Calculated properties

Crystal	Space group	System	Method	Remark	Result	expt.
(110) Ag1 Al1 Cd2 Se4 surface	I-42m	-	r²SCAN	-	surface energy 0.40 J/m²	-
Pb8Te	I4/mmm	(110) surface	r²SCAN	-	surface energy 0.27 J/m²	-
Cr2SiO4	Fddd	-	r2SCAN+U	-	computed band gap 2.70 eV	-
(30-31) Ni5 Sc1 surface	P6/mmm	-	r²SCAN	-	surface energy 2.18 J/m²	-
SbTeBr	P3m1	-	r2SCAN+rVV10	-	energy of formation -0.39 eV per atom	-
Ca1 Pd3	Pm-3m	-	r²SCAN	-	computed band gap 0.00 eV	-
(115) Dy1 Pd15 Sn4 surface	P4/mmm	-	r²SCAN	-	work function 4.52 eV	-
C2 F1 La2	C2/m	-	r2SCAN+rVV10	-	bulk modulus 70 GPa	-
Mn1 Nb1 P1	Pnma	-	r²SCAN	-	shear modulus 119 GPa; Young's modulus 294 GPa	-
ZrNF	R-3m	-	HSE06	-	computed least direct gap 3.41 eV	-
(114) ordered BeSn0.5Ge0.5P2 surface	I-4	-	r²SCAN	may be polar	surface energy 1.15 J/m²	-
(112) Mn1 Si2 Zr1 surface	Immm	-	r²SCAN	-	surface energy 2.01 J/m²	-
Ga1 Mn2 Pt5	Pbam	-	r²SCAN	-	density 16.14 g/cm³; energy above competing phases -27 meV/atom; cohesive energy 5.37 eV/atom; states at Fermi level 0.36 per eV per atom	-
Co5 Nb1 Ti4	P4/mmm	-	PBEsol	the magnetic order is undecided	net moment 0.00 μB per atom	-
Ge1 Ni1 O3	R-3	-	HSE06	-	computed least direct gap 4.80 eV	-
(112) Ge2 La1 Pd1 Rh1 surface	P4/nmm	-	r²SCAN	-	surface energy 1.14 J/m²	-
L10 TiGa	P4/mmm	-	r²SCAN	-	volume 15.4 Å³ per atom	-
I2 La2 O8 Ti3	Pbcn	-	HSE06	-	computed band gap 2.99 eV	-
Ni12 P7 Zr2	P-6	-	r²SCAN	-	volume 11.8 Å³ per atom	volume = 11.93 Å³/atom (diffraction)
Ca1 Mg2 N2	P-3m1	-	r²SCAN	-	energy of formation -0.98 eV per atom	-
Li7 O16 W5	P1	-	r2SCAN+U+rVV10	-	volume 10.3 Å³ per atom	-
(20-21) Ni3 Si1 surface	P63/mmc	spin polarization neglected	r²SCAN	-	surface energy 2.25 J/m²	-
hillite (Ca2Zn(PO4)2·2H2O)	-	-	r2SCAN+rVV10	-	energy of formation -2.32 eV per atom	-
rock-salt BaTe	Fm-3m	-	diffusion Monte Carlo on cohesion (with LDA's fixed nodes, against r2SCAN)	-	correction by diffusion Monte Carlo to the cohesive energy 0.05 eV per atom	-
Ag1 Al1 Hg2 S4	I-42m	-	r²SCAN	-	bulk modulus 63 GPa	-
PbMn7O12	Im-3	-	r²SCAN	-	net moment 1.35 μB per atom	-
Co1 Mg1 Zn1	P4122	-	r²SCAN	-	density 5.66 g/cm³; energy above competing phases 1 meV/atom; cohesive energy 2.72 eV/atom; states at Fermi level 0.37 per eV per atom	-
B2 MnZn	Pm-3m	-	r²SCAN	-	shear modulus 38 GPa; Young's modulus 100 GPa	-
MnCo2Ga3	P4/mmm	-	r²SCAN	-	density 8.51 g/cm³; energy above competing phases 54 meV/atom; cohesive energy 3.69 eV/atom; states at Fermi level 0.44 per eV per atom	-
Ge2 Se3	P21/c	-	r2SCAN+rVV10	-	density 4.82 g/cm³; energy above competing phases 115 meV/atom; cohesive energy 3.41 eV/atom	-
F4 Sn1	I4/mmm	-	the RPA on formation and cohesion (on r2SCAN's orbitals)	from white Sn	formation energy by the RPA -2.54 eV per atom	formation enthalpy = -1188 kJ/mol (298.15 K)
(0001) As2 O6 Pb1 surface	P-31m	-	r²SCAN	-	ionization potential 5.63 eV	-